Formula & Space group & System & Method & Calculated band gap E$_{g}$ [eV] & lab value \\
\hline
HZO & Pmn2$_{1}$, orthorhombic & - & HSE06 & 4.66 & - \\
YNiB$_{2}$ & Amm2, orthorhombic & +2.25% strain along [100], no Poisson relaxation & HSE06 & 0.00 & - \\
GaB$_{3}$Sb$_{2}$As$_{2}$ & Cm, monoclinic & - & LAK & 0.20 & - \\
calcium zinc oxysulfide & P6$_{3}$mc, hexagonal & - & DD-PBE0+SOC & 4.46 & optical gap 4.5 eV (the peak of the host exciton's band, not its onset, at 10 K, by luminescence excitation spectroscopy, on a powder) \\
CuGeAsTe & R3m, rhombohedral & - & HSE12+SOC & 0.00 & - \\
ZrSSe & P3m1, trigonal & - & TASK & 1.36 & ZrSSe (alloy, P-3m1): band gap 1.32 eV (optical absorption) \\
ScAgS$_{2}$ & C2, monoclinic & - & r2SCANh & 1.87 & - \\
platinum(II) sulfide & P4$_{2}$/mmc, tetragonal & - & HSE06 & 1.64 & optical gap 0.8 eV (298 K) \\
Sc6Bi2SbS3 & C2/m & +1.6% uniaxial strain along [010], other dimensions held & PBEsol & 0.00 & - \\
LaYIr$_{2}$B$_{2}$N$_{2}$ & P4mm, tetragonal & - & HSE06 & 0.00 & - \\
Cu$_{3}$Al$_{5}$ & Amm2, orthorhombic & - & AM05 & 0.00 & - \\
Ba2ScAsS3O3 & Fmm2 & - & PBEsol & 0.81 & - \\
W6GeSi2 & P-62m & on the lattice of Ti6GeSi2 & r2SCAN & 0.00 & - \\
CdZn$_{3}$SeTe$_{3}$ & Pmm2, orthorhombic & same cell size and shape as MgZn$_{3}$SeTe$_{3}$ & B1WC & 1.86 & - \\
TiIrPtNi & Pmmm & - & r2SCAN & 0.00 & - \\
SiSn & P-6m2 & +0.8% biaxial strain in the (0001) plane & HSE06 & 0.55 & - \\
Si$_{2}$Cl & R$\bar{3}$m, rhombohedral & - & HSE06 & 1.80 & - \\
MgMnCu$_{4}$Si$_{2}$S$_{8}$ & Pm, monoclinic & - & TASK & 2.21 & - \\
Hf2SnAs3 & P-4m2 & on the lattice of Hf2GeAs3 & PBEsol & 0.00 & - \\
Ca$_{3}$Pd$_{2}$ & Immm, orthorhombic & same cell size and shape as Ca$_{3}$Ag$_{2}$ & HISS & 0.00 & - \\
VNiSi & Imma, orthorhombic & - & HISS & 0.00 & - \\
GaAlO$_{3}$ & R$\bar{3}$, rhombohedral & - & PBEsol & 4.03 & GaAlO3 (alloy, R-3c): band gap 6.45 eV (film, XPS energy-loss onset) \\
Ti$_{2}$NbTa$_{3}$N$_{6}$ & R3, rhombohedral & same cell size and shape as Ti$_{2}$NbMo$_{3}$N$_{6}$ & r2SCAN+SOC & 0.00 & - \\
NaCuCdS$_{2}$ & P3m1, trigonal & - & r2SCAN+D3(BJ) & 0.43 & - \\